First-principles data

| Formula | Symmetry | System | Method | Remark | Result | lab value |
|---|---|---|---|---|---|---|
| BeMgSi2As4 | I-42m | - | r2SCAN+SOC | - | electron effective mass m* 0.18 m0 | - |
| hexagonal RuNbZrC | P6₃mc | - | r2SCAN+SOC | - | formation energy from the elements -0.50 eV per atom | - |
| β-AgMgSb | - | +0.75% isotropic strain within the (100) plane | DFT-PBEsol | - | density of states within about 0.2 eV of the Fermi energy 0.143 states/eV per atom; elastic strain energy 0.740 meV atom⁻¹; average in-plane stress (σ_xx + σ_yy)/2 (tensile > 0) 0.737 GPa | - |
| L12 CrPt3 | Pm-3m | -1.5% biaxial strain in the (001) plane | DFT-r2SCAN | - | ρ_calc 18.14 g/cm^3; mean distance to the closest neighbouring atom 2.714 Å; minimum distance from Cr to its nearest neighbors 2.714 Å; first-shell Cr bond distance (max.) 2.757 Å; strain perpendicular to the (001) plane 1.626 % | - |
| Mg3NSb | Pm-3m | - | DFT-PBEsol | - | G_H 64.50 GPa; modulus of elasticity (Hill average) 154.0 GPa; stiffness matrix element C11 152.7 GPa; stiffness matrix element C12 49.48 GPa; stiffness matrix element C44 74.88 GPa; maximum zone-centre vibrational frequency of the computational cell 454.6 cm-1 | - |
| tetragonal GaP | P4₂/mnm | - | DFT (LDA) | - | volume per atom 20.8 Å³ per atom | GaP (F-43m): volume = 20.24 Å³/atom (diffraction) |
| tetragonal AlZnPdRh | P4mm | - | DFT-PBEsol | - | density of states within about 0.2 eV of the Fermi energy 0.304 states/eV per atom; average Fermi velocity 5.946 10⁵ m/s; G_H 66.99 GPa; modulus of elasticity (Hill average) 179.5 GPa; stiffness matrix element C11 233.4 GPa; stiffness matrix element C12 170.1 GPa | - |
| InGa2Al2As5 | I-4m2 | +3% uniaxial strain along [110] | DFT-HSE06 | without LO-TO splitting | highest phonon wavenumber at q = 0 (without LO–TO splitting) 378 cm-1 | - |
| La3Au | P4/mmm | - | DFT (LDA) | - | density of states within about 0.2 eV of the Fermi energy 1.507 states/eV per atom; average Fermi velocity 2.891 10⁵ m/s | - |
| rhombohedral Zn₆MgSe₆Te | R3m | - | DFT-r2SCAN | - | ρ_calc 5.019 g/cm^3; mean distance to the closest neighbouring atom 2.477 Å; cell length a 4.071 Å; lattice parameter c 70.40 Å; average of the 4 shortest interatomic distances from the Zn site 2.480 Å | - |
| CaAg3Ga2 | Cmmm | - | PET-OMAD-S (machine-learned potential) | - | lowest q = 0 optical phonon frequency ν_opt (minus sign if imaginary) 49.30 cm-1 | - |
| monoclinic FeMn₂CrHf₂ | C2/m | - | MACE-MPA-0 (machine-learned potential) | - | G_H 61.51 GPa; modulus of elasticity (Hill average) 164.8 GPa; Hill-averaged Poisson ratio 0.340; polycrystalline longitudinal elastic wave velocity v_l 4.809 km s⁻¹; transverse sound velocity v_t of the polycrystalline aggregate 2.368 km s⁻¹; θ_D from the mean sound velocity 324.6 K | - |
| tetragonal AlCu₂Ag | I4/mmm | - | DFT-HSE06 | without LO-TO splitting | highest phonon wavenumber at q = 0 (without LO–TO splitting) 252 cm-1 | - |
| cubic Ga₄NbZr | F4̄3m | - | SCAN+rVV10 | - | density of states within about 0.4 eV of the Fermi energy 0.337 states/eV per atom | - |
| tetragonal AgMgSr | P4/nmm | same cell size and shape as SrMgZn | DFT-HSE06 | - | density of states within about 0.2 eV of the Fermi energy 0.661 states/eV per atom | - |
| GaAl3P2As2 | R3m | on the lattice of GaAl3P2Sb2 | DFT-HSE06 | - | calculated VBM–CBM gap 1.60 eV | - |